HgPd3Sr2 [R-3m]
functional: r2SCAN
G-modulus: 29 GPa
E: 78 GPa

AuKTe4 [P2/c]
functional: r²SCAN+rVV10
G-modulus: 5 GPa
E: 14 GPa

Ni2MgH3 [Cmce]
functional: r2SCAN
G-modulus: 63 GPa
E: 163 GPa

Al7CrO10(OH)4 [P1]
functional: r²SCAN+U
G-modulus: 147 GPa
E: 357 GPa

yttrium hydride oxide [Pnma]
functional: r2SCAN
G-modulus: 71 GPa
E: 179 GPa

Fe2MnCa3O8 [Pmn2_1]
functional: r2SCAN
G-modulus: 70 GPa
E: 183 GPa

Li2YbPb [Fm-3m]
functional: r²SCAN+rVV10
G-modulus: 28.7 GPa
E: 67.9 GPa

La3Ta4N3 [P4/nmm]
functional: r2SCAN
G-modulus: 56 GPa
E: 149 GPa

Be3Ru2Ni [P6_3/mmc]
functional: r2SCAN
G-modulus: 131 GPa
E: 329 GPa

ZrLi2TeO6 [R3]
functional: PBE
G-modulus: 88 GPa
E: 214 GPa

Al3NSO6 [R3m]
functional: r2SCAN
G-modulus: 104 GPa
E: 264 GPa

thorium hexaboride [Pm-3m], non-spin-polarized
functional: PBE
G-modulus: 121 GPa
E: 301 GPa

InRh2Y2 [P4/mbm]
functional: r2SCAN
G-modulus: 33.8 GPa
E: 92 GPa

Cu4Y3Si4 [Immm]
functional: r2SCAN
G-modulus: 82 GPa
E: 198 GPa

KB2O3F [P3]
functional: r2SCAN
G-modulus: 36 GPa
E: 88 GPa

Rb2Nb3Re3Te6 [P-6]
functional: r2SCAN
G-modulus: 17 GPa
E: 41 GPa

GaLi2 [Cmcm]
functional: PBE
G-modulus: 28 GPa
E: 65 GPa

CaBe2B2O6 [P-1]
functional: r²SCAN+rVV10
G-modulus: 62.9 GPa
E: 162 GPa

Pb6C24ClF11 [P1]
functional: r²SCAN+rVV10
G-modulus: 49 GPa
E: 122 GPa

NbMoBe4 [P-3m1]
functional: r2SCAN
G-modulus: 137 GPa
E: 328 GPa

BaC6 [P6_3/mmc]
functional: r2SCAN
G-modulus: 93 GPa
E: 230 GPa

Al2CO [Pna21]
functional: r2SCAN
G-modulus: 92 GPa
E: 233 GPa

ZrOTe [P4/nmm]
functional: r²SCAN+rVV10
G-modulus: 37 GPa
E: 92 GPa

Co2MoB4 [Immm]
functional: r2SCAN
G-modulus: 198 GPa
E: 494 GPa
observed: Young's modulus 420 GPa (nanoindentation)